Simulation summary

Compound  Symmetry  Case  Method  Remark  Result  observed
Cs₃NbO₄  Imm2  +1.5% (001) biaxial strain  vdW-DF3-opt2  -  calculated smallest direct gap 3.186 eV  -
YLuN₂  P-3m1  -  HSE06 hybrid DFT  -  lattice constant a 3.411 Å; lattice constant c 16.71 Å; density 8.635 g/cm³; mean distance to the nearest neighbour 2.410 Å; shortest distance from Y to its first shell of neighbours 2.424 Å; longest distance from Y to its first shell of neighbours 2.426 Å  -
Ag2Cu4Pt  Imm2  +3.6% uniaxial strain along [100]  r2SCAN meta-GGA  -  density of states within about 0.2 eV of the Fermi level 0.297 states/eV per atom; energy relative to the unstrained cell 4.048 meV/atom; uniaxial stress, positive in tension 1.902 GPa  -
RbLaO₂  R-3m  -  CHGNet 0.3.0 (machine-learned potential)  -  volume 20.3 Å³ per atom  volume 19.82 Å³/atom (diffraction)
Rh (rhodium)  Fm-3m  +2.4% uniaxial strain parallel to [111]  r2SCAN meta-GGA  -  density of states within about 0.2 eV of the Fermi level 1.306 states/eV per atom; mean Fermi velocity 6.094 10⁵ m/s; energy relative to the unstrained cell 11.79 meV/atom; uniaxial stress, positive in tension 10.97 GPa  -
Hf4S  Pm-3m  -  WC  -  density of states within about 0.2 eV of the Fermi level 0.718 states/eV per atom  -
La₃ZnN  P4/mmm  -  DFT (PBEsol)  without LO-TO splitting  top optical phonon 369 cm⁻¹  -
FrNa₂LiCu₂P₂  C2/m  -  B3PW91  -  onset of strong absorption (10 per μm) 2.362 eV; reflectance at 589 nm 28.72 %; refractive index at 589 nm 3.295; extinction coefficient at 589 nm 0.211; refractive index at 193 nm 1.500; extinction coefficient at 193 nm 1.680  -
NaBrF₂  R-3m  -  DFT (PBEsol)  -  energy of formation -1.75 eV per atom  -
Mn₄N (tetramanganese nitride)  Pm-3m  +1.6% uniaxial strain parallel to [111]  HSE06 hybrid DFT  -  net moment 3.07 μB per atom  unstrained Mn4N (ε, Pm-3m): saturation moment per atom 0.228 μB (77 K, magnetic measurement)
Li₆Sr₄TaNbN₈  C2  -  r2SCAN meta-GGA  -  hole mass (harmonic mean over directions) 1.837 m_e  -
Mg₂Cu  Fm-3m  -  DFT-LDA  -  density of states within about 0.2 eV of the Fermi level 0.457 states/eV per atom; mean Fermi velocity 9.615 10⁵ m/s; shear modulus (Hill average) 9.79 GPa; Young's modulus (Hill average) 27.49 GPa; elastic constant C11 83.14 GPa; elastic constant C12 29.66 GPa  -
Ge₃Cl₈  F-43c  under 2 GPa pressure  HSE06+D3(BJ)  -  mean electron mass 0.98 electron masses  -
Sr2HfNbSe6  P4/mmm  -  r2SCAN meta-GGA  -  volume 27.0 Å³ per atom  -
tetragonal SRO  I4/mcm  under 3 GPa pressure  DFT-LDA  -  net moment 0.24 μB per atom  SrRuO3 (GdFeO3-type orthorhombic perovskite, Pnma) at ambient pressure: saturation moment per atom 0.32 μB (approximate)
Hf2O3  C2/m  +1.5% uniaxial strain along [010]  HSE06 hybrid DFT  -  density of states within about 0.2 eV of the Fermi level 0.282 states/eV per atom  -
TiZr₈  P6/mmm  -  MACE-MPA-0 (machine-learned potential)  -  bulk modulus 91 GPa  -
HfCo₂Ni₂Ga₃  P-4m2  -  DFT (PBEsol)  -  density of states within about 0.2 eV of the Fermi level 0.781 states/eV per atom  -
BeHgCuS₃  Imm2  -  r2SCAN meta-GGA  -  lattice constant a 3.607 Å; lattice constant b 3.647 Å; lattice constant c 17.05 Å; density 5.469 g/cm³; mean distance to the nearest neighbour 2.243 Å  -
Ge₅Si₄C  Imm2  -  optPBE-vdW  -  density of states within about 0.2 eV of the Fermi level 0.055 states/eV per atom  -
NiCo₅Ge₃  P6₃/mcm  under 2 GPa pressure  SevenNet-l3i5 (machine-learned potential)  -  volume 11.5 Å³ per atom  -
La₂TiScSe₆  Fm-3m  under 1 GPa pressure  MS2  -  density of states within about 0.2 eV of the Fermi level 0.429 states/eV per atom  -
PbZrO₃ (lead zirconate)  R-3c  -  r2SCAN meta-GGA  -  mean electron mass 0.41 electron masses  -
Ruddlesden-Popper strontium orthotitanate  I4/mmm  uniaxial ε_[110] = +4.5%, ε_⊥ = 0  DFT (PBEsol)  doubtful  hole mass (harmonic mean over directions) 1.551 m_e  -